DFT results

PBEsol run on ZrPtSi in #62 finished: cell parameter a = 6.583 Å, b-axis length = 3.886 Å, lattice parameter c = 7.535 Å, ρ = 10.84 g/cm³, mean NN distance = 2.562 Å, d_min(Pt–first shell) = 2.469 Å [lab value: a = 6.597, b = 3.902, c = 7.54 Å (295 K, diffraction, on the paper's own axes)]
r2SCAN run on BaSrZr2O6 in P4/mmm finished: cell parameter a = 5.910 Å, lattice parameter c = 4.177 Å, ρ = 5.729 g/cm³, mean NN distance = 2.261 Å, d_min(Zr–first shell) = 2.088 Å, maximum first-shell bond length around zirconium = 2.090 Å
r2SCAN run on Ag3Sb in Pmm2 finished: cell parameter a = 3.234 Å, b-axis length = 4.709 Å, lattice parameter c = 5.177 Å, ρ = 9.379 g/cm³, mean NN distance = 2.918 Å, d_min(Sb–first shell) = 2.953 Å [lab value: a = 2.979, b = 4.813, c = 5.215 Å (diffraction, on the paper's own axes), density = 9.74 g/cm³ (dyscrasite)]
PBE+D3(BJ) run on BeBrCl in #55, -1% uniaxial deformation along [001] finished: cell parameter a = 5.394 Å, b-axis length = 10.27 Å, lattice parameter c = 5.284 Å, ρ = 2.822 g/cm³, mean NN distance = 2.078 Å, d_min(Br–first shell) = 2.184 Å
PBE+U run on Rb2Fe2As2O7 in Imm2 finished: cell parameter a = 5.708 Å, b-axis length = 9.772 Å, lattice parameter c = 9.484 Å
PBE run on Zr9V3ReSi in #194 finished: cell parameter a = 8.653 Å, lattice parameter c = 8.643 Å
PBE run on Mn3NiAs8 in P2/m finished: cell parameter a = 5.366 Å, b-axis length = 2.919 Å, lattice parameter c = 12.18 Å, β (conventional cell) = 90.00 °
PBEsol run on BaSrW2O8 in #82 finished: cell parameter a = 5.534 Å, lattice parameter c = 12.23 Å, ρ = 6.390 g/cm³, mean NN distance = 1.938 Å
PBEsol run on W3Mo2 in #69 finished: cell parameter a = 3.145 Å, b-axis length = 4.452 Å, lattice parameter c = 22.25 Å, ρ = 15.85 g/cm³, mean NN distance = 2.718 Å, d_min(Mo–first shell) = 2.712 Å
r2SCAN run on cubic perovskite KSnI3 in #221, at a pressure of 8 GPa finished: cell parameter a = 5.694 Å, ρ = 4.844 g/cm³, mean NN distance = 3.083 Å, d_min(I–first shell) = 2.847 Å, maximum first-shell bond length around iodine = 2.847 Å, (V − V0)/V0 = -23.18 %
r2SCAN run on TiNb2TaC4 in #10, +1.5% uniaxial deformation along [100] finished: cell parameter a = 5.521 Å, b-axis length = 3.132 Å, lattice parameter c = 5.436 Å, ρ = 8.682 g/cm³, mean NN distance = 2.216 Å, d_min(Nb–first shell) = 2.231 Å
r2SCAN run on WMoP2As2 in #8, ε_biax = +2% in the (100) plane finished: cell parameter a = 11.36 Å, b-axis length = 3.295 Å, lattice parameter c = 5.266 Å, ρ = 8.287 g/cm³, mean NN distance = 2.369 Å, d_min(As–first shell) = 2.301 Å
r2SCAN+D3(BJ) run on MgSn5O6 in #8, at a pressure of 10 GPa finished: cell parameter a = 9.926 Å, b-axis length = 5.225 Å, lattice parameter c = 6.750 Å, ρ = 6.841 g/cm³, mean NN distance = 2.078 Å
PBE run on ScAlIn2N4 in #10, ε_biax = +2% in the (001) plane finished: cell parameter a = 5.635 Å, b-axis length = 3.266 Å, lattice parameter c = 5.495 Å, ρ = 6.248 g/cm³, mean NN distance = 2.213 Å, d_min(In–first shell) = 2.312 Å
PBE+D3(BJ) run on ZrBr in #166, ε_biax = +2.4% in the (0001) plane finished: cell parameter a = 3.571 Å, lattice parameter c = 27.68 Å, ρ = 5.577 g/cm³, mean NN distance = 2.775 Å, d_min(Zr–first shell) = 2.775 Å, maximum first-shell bond length around zirconium = 3.096 Å [lab value: unstrained ZrBr (ZrCl type, R-3m): a = 3.507 Å]
PBE run on Cd2SeS in Pmn21, +1% biaxial strain in the (001) plane finished: cell parameter a = 4.331 Å, b-axis length = 8.675 Å, lattice parameter c = 5.971 Å, ρ = 4.972 g/cm³, mean NN distance = 2.602 Å, d_min(Se–first shell) = 2.675 Å
PBE run on In4AlN3P2 in #160 finished: cell parameter a = 3.708 Å, lattice parameter c = 46.82 Å, ρ = 5.274 g/cm³, mean NN distance = 2.212 Å
PBE run on Hg2SeTe in R-3m finished: cell parameter a = 4.216 Å, lattice parameter c = 20.80 Å, ρ = 9.457 g/cm³, mean NN distance = 2.961 Å
PBE run on TiTaGeSi3 in #5, ε_biax = -3.6% in the (100) plane finished: cell parameter a = 4.880 Å, b-axis length = 8.129 Å, lattice parameter c = 4.794 Å, ρ = 7.593 g/cm³, mean NN distance = 2.515 Å, d_min(Si–first shell) = 2.479 Å
PBE run on Ta2Nb2CN3 in #187, ε_biax = +0.8% in the (0001) plane finished: cell parameter a = 3.120 Å, lattice parameter c = 10.58 Å, ρ = 11.20 g/cm³, mean NN distance = 2.212 Å, d_min(Ta–first shell) = 2.187 Å, maximum first-shell bond length around tantalum = 2.282 Å
PBE run on Hg2CdTe3 in #5, ε_biax = -1.2% in the (001) plane finished: cell parameter a = 7.840 Å, b-axis length = 4.808 Å, lattice parameter c = 10.59 Å, ρ = 7.473 g/cm³, mean NN distance = 2.753 Å, d_min(Hg–first shell) = 2.733 Å
PBEsol run on cinnabar HgTe in P3121 finished: cell parameter a = 4.518 Å, lattice parameter c = 10.17 Å, ρ = 9.095 g/cm³, mean NN distance = 2.743 Å [lab value: HgTe (F-43m): density = 8.17 g/cm³]
PBE run on In3Al2As2Sb3 in #160, ε_biax = +2% in the (0001) plane finished: cell parameter a = 4.533 Å, lattice parameter c = 53.96 Å, ρ = 4.741 g/cm³, mean NN distance = 2.683 Å, d_min(Al–first shell) = 2.480 Å, maximum first-shell bond length around aluminum = 2.747 Å
PBEsol run on NaScMn4As4 in #12, ε_biax = +1% in the (010) plane finished: cell parameter a = 11.46 Å, b-axis length = 3.801 Å, lattice parameter c = 7.628 Å, ρ = 6.222 g/cm³, mean NN distance = 2.470 Å, d_min(As–first shell) = 2.343 Å
PBE+D3(BJ) run on In2SeS in #156, at a pressure of 4.5 GPa finished: cell parameter a = 3.845 Å, lattice parameter c = 15.52 Å, ρ = 5.694 g/cm³, mean NN distance = 2.554 Å, d_min(S–first shell) = 2.506 Å, maximum first-shell bond length around sulfur = 2.506 Å
PBE+D3(BJ) run on InGa3Se2S2 in #156, ε_biax = +1% in the (0001) plane finished: cell parameter a = 3.793 Å, lattice parameter c = 15.81 Å, ρ = 4.604 g/cm³, mean NN distance = 2.470 Å, d_min(Ga–first shell) = 2.408 Å, maximum first-shell bond length around gallium = 2.618 Å
PBEsol run on Ru4GeSi3 in #146 finished: cell parameter a = 6.656 Å, lattice parameter c = 8.253 Å, ρ = 8.828 g/cm³, mean NN distance = 2.395 Å, d_min(Si–first shell) = 2.386 Å, maximum first-shell bond length around silicon = 2.967 Å
PBE run on CoSe in Cmcm, -1% biaxial strain in the (001) plane finished: cell parameter a = 3.590 Å, b-axis length = 6.211 Å, lattice parameter c = 5.249 Å, ρ = 7.826 g/cm³, mean NN distance = 2.450 Å, d_min(Se–first shell) = 2.450 Å [lab value: unstrained CoSe (hexagonal, P63/mmc): density = 7.65 g/cm³ (298 K)]
PBEsol run on In2GaN3 in #156, ε_biax = -3% in the (0001) plane finished: cell parameter a = 3.314 Å, lattice parameter c = 17.08 Å, ρ = 6.980 g/cm³, mean NN distance = 2.023 Å, d_min(Ga–first shell) = 1.915 Å, maximum first-shell bond length around gallium = 2.008 Å
LDA run on W in Im-3m finished: cell parameter a = 3.132 Å, ρ = 19.88 g/cm³, mean NN distance = 2.712 Å [lab value: a = 3.165 Å (α, bcc, 298 K), density = 19.3 g/cm³ (cubic)]
PBEsol run on K2NiF4-type Ca2GeO4, at a pressure of 5 GPa finished: cell parameter a = 3.695 Å, lattice parameter c = 11.55 Å, ρ = 4.564 g/cm³, mean NN distance = 1.960 Å, d_min(O–first shell) = 1.848 Å, maximum first-shell bond length around oxygen = 1.886 Å [lab value: Ca2GeO4 (K2NiF4 type, I4/mmm) at ambient pressure: a = 3.7, c = 11.88 Å (298 K, X-ray powder diffraction), density = 4.42 g/cm³ (298 K, X-ray density, X-ray powder diffraction)]
r2SCAN run on HfTi2Mo3N6 in #156, ε_biax = -1.6% in the (0001) plane finished: cell parameter a = 2.863 Å, lattice parameter c = 16.88 Å, ρ = 8.955 g/cm³, mean NN distance = 2.151 Å, d_min(Ti–first shell) = 2.099 Å, maximum first-shell bond length around titanium = 2.130 Å